Measurements on K4OBr2 (I4/mmm) find a volume of 31.25 Å³/atom (diffraction).
Task: estimate the optB86b-vdW result for anti-K2NiF4-type K4OBr2.
Answer: atomic volume 30.6 Å^3/atom

Task: estimate the r2SCAN result for LaNiSn (Pnma).
Answer: atomic volume 22.4 Å^3/atom

Q: What does r²SCAN+rVV10 give for NeIn (P-3m1)?
A: The atomic volume is 24.6 Å^3/atom.

Task: estimate the r2SCAN result for YRuGa3 (Pm-3m).
Answer: atomic volume 17.4 Å^3/atom

Task: estimate the r2SCAN result for NaPb3Bi (I4mm).
Answer: atomic volume 30.4 Å^3/atom

Q: What does r2SCAN give for Cs2CeF6 (P-3m1)?
A: The atomic volume is 20.8 Å^3/atom.

Task: estimate the PBEsol result for CsCo4P3 (P4mm).
Answer: atomic volume 15.9 Å^3/atom

Q: What does r2SCAN give for Nb2PN (P63/mmc)?
A: The atomic volume is 13.5 Å^3/atom.